Formula  Symmetry  System  expt.  Functional  Remark  ω<sub>max</sub>(Γ) [cm⁻¹]
Li2TlGaTe4  I-4  +2% uniaxial strain along [001]  -  DFT-PBEsol  without LO-TO splitting  345
rhombohedral ordered PbSnS<sub>1.5</sub>Se<sub>0.5</sub>  R-3m  -  -  DFT (LDA)  without LO-TO splitting  233
orthorhombic barium tetrafluorostannate  Amm2  -  BaSnF4 (P4/nmm): highest zone-centre phonon 467 cm⁻¹ (powder, Raman at ambient pressure)  PBEsol+D3  without LO-TO splitting  331
hexagonal NbCoSi  P-62m  -  -  MACE-MPA-0 (machine-learned potential)  without LO-TO splitting  412
tetragonal diindium pentatelluride  I4/m  -  -  DFT (LDA)  without LO-TO splitting  192
orthorhombic Rh<sub>3</sub>Al<sub>5</sub>  Fmm2  -  -  DFT-PBEsol  without LO-TO splitting  427
orthorhombic Li<sub>3</sub>H<sub>2</sub>F  Immm  -  -  DFT-PBEsol  without LO-TO splitting  1002
beta-tungsten monoboride  Cmcm  +1.2% uniaxial strain along [010]  -  DFT-HSE06  without LO-TO splitting  681
Sr2Mg3O5  Immm  -  -  SevenNet-l3i5+D3(BJ) (machine-learned potential)  without LO-TO splitting  572
YSc3In2N6  P3m1  -  -  PET-OMat-S (machine-learned potential)  without LO-TO splitting  604
monoclinic Cu<sub>2</sub>CdSiSSe<sub>3</sub>  Cm  +1.6% uniaxial strain along [100]  -  DFT (LDA)  without LO-TO splitting  459
rhombohedral MgAgI<sub>3</sub>  R-3  -  -  DFT-PBEsol  without LO-TO splitting  238